First-principles data

formula	symmetry	system	functional	remark	result	measured
Nb2O5	C2/m, monoclinic	under +3.38% shear between [100] and [010]	DFT-HSE06	-	average nearest-neighbor distance 1.843 angstrom; minimum distance from Nb to its nearest neighbors 1.805 angstrom; distance from niobium to the furthest atom in its first coordination sphere 2.122 angstrom	-
Ti2VMo2	R-3m	-	PET-OMAD-S (machine-learned potential)	-	mean atomic volume 15 Å^3/atom	-
Ba2Zn4Si3GeO14	Pm, monoclinic	-	DD-PBE0	-	computed energy band gap 6.5 eV	-
Sn2Cr3S8	C2/m	-	MACE-MPA-0 (machine-learned potential)	-	lowest optical-branch frequency at the BZ center (negative for an imaginary mode) 63.01 cm-1	-
GdScSi	I4/mmm	+4.5% biaxial strain in the (001) plane, other dimensions held	DFT-r2SCAN	-	density of states within about 0.2 eV of the Fermi energy 0.452 states/eV per atom; spin polarization P close to the Fermi level 66.77 %; maximum local spin moment 7.012 Bohr magnetons	-
Pd9AgBi2	P4/mmm, tetragonal	-	DFT-HSE06	-	computed energy band gap 0.0 eV	-
C20H14N2	P-1, triclinic	1 GPa	vdW-DF2	-	directionally averaged hole effective mass (harmonic mean) 2.929 m_0	-
Y2MnS4	Fd-3m	+3% uniaxial strain along [001]	DFT (LDA)	-	uniaxial stress (+ tensile, − compressive) 1.925 GPa	-
YZnIn	P-62m, hexagonal	-	DFT-HSE06	-	density of states within about 0.2 eV of the Fermi energy 0.113 states/eV per atom	-
Co2NiIr2Al5	P1	Cm order	r2SCAN+rVV10	-	density of states within about 0.4 eV of the Fermi energy 0.280 states/eV per atom; spin polarization P close to the Fermi level 34.95 %; maximum local spin moment 0.997 Bohr magnetons	-
C20H8Se2	P21/c, monoclinic	-	AK13	doubtful	directionally averaged hole effective mass (harmonic mean) 5.801 m_0	-
NbWTe4	-	sheet	DFT (LDA)	-	density of states within about 0.2 eV of the Fermi energy 0.717 states/eV per atom	-
Li2BaGeS3Se	Cm	-	B1WC	-	computed energy band gap 3.0 eV	-
Hf2NbS3Te3	P3m1, trigonal	ε_biax = -3% in the (0001) plane	r2SCAN+D3(BJ)	-	out-of-plane strain normal to (0001) 1.372 %	-
LiCuZnHfS4	P222, orthorhombic	-	DFT-HSE06	-	computed Eg^dir 2.686 eV; directionally averaged hole effective mass (harmonic mean) 1.364 m_0	-
MgPdAu6	I4/mmm	-0.8% biaxial strain in the (001) plane	EAM (force field)	-	strain energy 0.555 meV per atom; average in-plane stress (σxx + σyy)/2 (tensile > 0) -0.672 GPa	-
Co5BiO8	R-3m, rhombohedral	-	PBE+U	-	ΔEf -1.3 eV per atom	-
CuGaTeS	Cc, monoclinic	ε_biax = +2% in the (001) plane	DFT-HSE06	-	distance from copper to the furthest atom in its first coordination sphere 2.640 angstrom; out-of-plane strain normal to (001) -2.233 %	-
TaCoGe	P-43m, cubic	-	DFT-HSE06	-	computed energy band gap 0.0 eV	-
PtSeBr	C2/m	-	HLE16	-	⟨ε∞⟩ 7.329; isotropically averaged refractive index n(λ → ∞) 2.707	-
GaBN2	P3m1, trigonal	ε_biax = -2% in the (0001) plane	GW (G0W0 from r2SCAN)	-	computed energy band gap 4.8 eV	-
Mn2FeSn	P4/mmm, tetragonal	same cell size and shape as Mn2FeGe	rMS-RPBEl	-	density of states within about 0.2 eV of the Fermi energy 0.499 states/eV per atom; mean Fermi speed 3.060 10⁵ m/s; spin polarization P close to the Fermi level -6.42 %; maximum local spin moment 2.135 Bohr magnetons	-
AgAuBi8	C222	-	MACE-MPA-0 (machine-learned potential)	-	mean atomic volume 30 Å^3/atom	-
InVO4-V	-	ε_biax = +1% in the (100) plane	DFT-r2SCAN	-	mean atomic volume 11 Å^3/atom	unstrained InVO4 (Cmcm): volume = 13.53 Å³/atom (diffraction)